{"compound": "ordered CdSe0.5Te0.5", "space_group": "R3m, No. 160", "system": "-3% biaxial strain in the (0001) plane", "method": "GGA-PBE", "strain component in the direction normal to (0001) [%]": 2.479}
{"compound": "ScLuO3", "space_group": "R3, No. 146", "method": "GGA-PBEsol", "average electron effective mass [m0]": 4.34}
{"compound": "FeSi-type RuSi", "method": "vdW-DF-cx", "mean atomic volume [Å3/atom]": 13.2}
{"compound": "SnSSe", "space_group": "P3m1, No. 156", "system": "+2.4% uniaxial strain along [1-100]", "method": "PBE+D3(BJ)", "remark": "doubtful", "reciprocal of the direction-averaged inverse hole effective mass [m0]": 0.741}
{"compound": "Ga3Al2N5", "space_group": "R3m", "method": "r²SCAN", "average electron effective mass [m0]": 0.23}
{"compound": "Ge2SbAsTe5", "space_group": "P3m1, No. 156", "system": "+1.5% biaxial strain in the (0001) plane", "method": "HSE06@PBE", "remark": "doubtful: the step to a band edge, which was taken from another method's bands, may not hold here", "calculated smallest valence-to-conduction band gap at the same k-point [eV]": 0.476}
{"compound": "WMo2Se6", "space_group": "P3m1", "method": "DFT-LDA", "calculated smallest valence-to-conduction band gap at the same k-point [eV]": 1.294}
{"compound": "SbB3N4", "space_group": "Pmm2, No. 25", "method": "vdW-DF", "remark": "doubtful: it includes the strain energy of another functional's geometry", "E_f [eV atom⁻¹]": -0.17}
{"compound": "HfTa3NbC5", "space_group": "Imm2, No. 44", "system": "+0.75% biaxial strain in the (001) plane", "method": "GGA-PBE", "first-shell Nb bond distance (max.) [Å]": 2.272, "strain component in the direction normal to (001) [%]": -0.414}
{"compound": "GaAlAsSb", "space_group": "R3m, No. 160", "system": "at 1 GPa", "method": "GGA-PBE", "reciprocal of the direction-averaged inverse hole effective mass [m0]": 0.097}
{"compound": "FeCoNi", "space_group": "P3m1", "system": "+2% uniaxial strain along [0001]", "observed": "unstrained Fe0.3333Co0.3333Ni0.3333 (alloy, Fm-3m): saturation moment per atom = 1.7 μB (5 K, SQUID magnetometry)", "method": "PBE+D2", "net magnetization [μ_B/atom]": 1.59}
{"compound": "Pt", "method": "rev-vdW-DF2", "mean density of states in a window of roughly ±0.2 eV centred on E_F [states/eV per atom]": 1.847, "average Fermi velocity [10⁵ m/s]": 4.156}
{"compound": "AlN", "space_group": "Fm-3m", "system": "on the lattice of TiN", "observed": "unstrained AlN (P63mc): shear modulus = 130 GPa (polycrystal, ultrasonic); unstrained AlN (hexagonal, P63mc): Young's modulus = 310 GPa", "method": "DFT-LDA", "arithmetic mean of the Voigt and Reuss shear moduli [GPa]": 153.1, "aggregate Young's modulus Y (VRH) [GPa]": 347.6, "C11 [GPa]": 238.2, "C12 [GPa]": 119.0, "C44 [GPa]": 282.2}
{"compound": "InGaTeSe", "space_group": "Ima2, No. 46", "system": "+2% uniaxial strain along [100]", "method": "r²SCAN", "mean atomic volume [Å3/atom]": 28.9}
{"compound": "NaLiBa6N2", "space_group": "P-6m2", "method": "PW91", "remark": "doubtful: it includes the strain energy of another functional's geometry", "E_f [eV atom⁻¹]": -0.27}
{"compound": "PbS", "system": "sheet, on the lattice of PbSe", "method": "GGA-PBEsol", "ionization potential [eV]": 4.84}
{"compound": "WMoS2Te2", "space_group": "P3m1, No. 156", "method": "r²SCAN", "calculated smallest valence-to-conduction band gap at the same k-point [eV]": 1.336}
{"compound": "InLiH2F2", "space_group": "R3m", "method": "mBJ", "reciprocal of the direction-averaged inverse hole effective mass [m0]": 1.299}
{"compound": "Nb2RuCu", "space_group": "P4/mmm", "system": "-2% uniaxial strain along [001]", "method": "r²SCAN", "mean atomic volume [Å3/atom]": 15.4}
{"compound": "Sn2ZrPtS4Se4", "system": "isolated sheet", "method": "PBE0@PBE", "calculated smallest valence-to-conduction band gap at the same k-point [eV]": 1.912}
{"compound": "NbSTe", "space_group": "R3m, No. 160", "method": "DFT-LDA", "mean density of states in a window of roughly ±0.2 eV centred on E_F [states/eV per atom]": 1.054, "average Fermi velocity [10⁵ m/s]": 2.093}
{"compound": "VMoSe3Te", "space_group": "P3m1, No. 156", "method": "DFT-LDA", "net magnetization [μ_B/atom]": 0.13}
{"compound": "GeSi2C2Sn", "space_group": "Imm2, No. 44", "method": "GGA-PBEsol", "mean atomic volume [Å3/atom]": 14.7}
{"compound": "ordered Hf0.75Zr0.25O2", "space_group": "I-42m, No. 121", "method": "GGA-PBEsol", "calculated band gap [eV]": 4.39}